First-principles data

- AgCd2Cl2F4Tl [I4mm], P = 1 GPa: HSE (remark: doubtful: it relaxed to a cell whose proportions differ from the given one's by over 8%) theoretical Eg 2.73 eV
- NOP [Cc]: HSE theoretical Eg 6.74 eV
- Al2LaPtZn [I4mm]: r2SCAN+D3(BJ)-ATM theoretical Eg 0.00 eV
- enargite-type Cu3PS4, biaxial ε∥ = -0.5%, (010) plane: HSE theoretical Eg 2.29 eV
- AlSiSrZn2 [Imm2]: LDA theoretical Eg 0.00 eV
- As3Ba4I3Ra2 [P-1]: HSE theoretical Eg 1.90 eV
- CuAgGa2Se2Te2 [P1]: HSE theoretical Eg 1.22 eV
- PbHfO3 [C2/m]: HISS theoretical Eg 3.56 eV; vs experiment: PbHfO3 (perovskite, Pbam): band gap 3.4 eV (optical measurement)
- Ru2Ga2Ge [P-3m1]: GGA-PBEsol theoretical Eg 0.00 eV
- ClLuMoO4 [P-1], biaxial ε∥ = +1%, (001) plane: HSE theoretical Eg 4.01 eV
- AsKP2Zn4 [P4/mmm], in the unit cell of RbZn4P2As: DD-r2SCANH theoretical Eg 1.17 eV
- Ag2HgGeS3Te [Cm], +3% biaxial strain in the (001) plane, other dimensions held: optPBE-vdW theoretical Eg 0.00 eV
- OSn [Pmn2_1]: LDA (remark: doubtful: it relaxed to a cell whose proportions differ from the given one's by over 8%) theoretical Eg 1.16 eV; vs experiment: OSn (P4/nmm): band gap 0.7 eV (indirect, optical absorption)
- CdS3SeZn3 [R3m], in the unit cell of MgZn3S3Se: TASK theoretical Eg 2.92 eV
- Hf3P4Ti [P3m1], P = 7.5 GPa: r²SCAN theoretical Eg 0.00 eV
- orthorhombic Se2Si [Ibam]: HSE06+D3(BJ) theoretical Eg 2.67 eV; vs experiment: Se2Si (phase not stated): band gap 2.4 eV